DFT results

- Ru2Ni3Cu2(11-20) slab (space group R3m, no. 160), 6.4 Å thick: PBEsol computed energy gap 0.00 eV
- Co4Ni (space group C2/m, no. 12): MACE-MPA-0 (machine-learned potential) cell volume per atom 10.9 Å3/atom
- GaAl2Sb3 (space group P2, no. 3), neutral Ga on the Sb site (next to 3 Al and 1 Ga), calculated in a cell of 24 atoms: r²SCAN mean radial shift ⟨Δr⟩ of the defect's first neighbours (negative if inward) -0.114 Å, largest displacement of a host atom 0.165 Å
- Ni6SiGe (space group Fm-3m, no. 225): PBEsol cell volume per atom 10.7 Å3/atom
- SrSnCdSb2 (space group Cmc21): PBEsol cell volume per atom 29.8 Å3/atom
- L21 FeCo2Ge, Pt incorporated on the Co sublattice, 1 out of 16: r²SCAN net spin magnetization integrated over the cell 48.98 μ_B, highest spin moment of any atom 3.204 μ_B
- ZrSn2PtSe8 (space group C2, no. 5), sheet, 2 ML: rVV10 computed energy gap 0.74 eV
- NiSe, (110) film, ~9 Å thick, outermost Se replaced by S: r²SCAN vacuum work function 4.94 eV
- BaSrAu6Ga4 (space group P6/mmm, no. 191): PBEsol+D3(BJ) (remark: doubtful) mean density of states in a window of roughly ±0.4 eV centred on EF 0.460 states/eV per atom
- NaPdTl2F6 (space group I4/mmm), (100) surface, 11.9 Å film: PBEsol surface formation energy 0.29 J/m²
- Ba2BiTaO6 (space group R-3, no. 148): DD-r²SCANH computed maximum gap around the Fermi energy 4.157 eV, computed occupied-unoccupied gap 4.157 eV [experimental value: Ba2BiTaO6 (R-3): band gap 3.2 eV (film, 40 nm, optical absorption)]
- La2Pd6P (space group R-3m), (0001) surface, 17.0 Å film: OFR2 vacuum work function 4.08 eV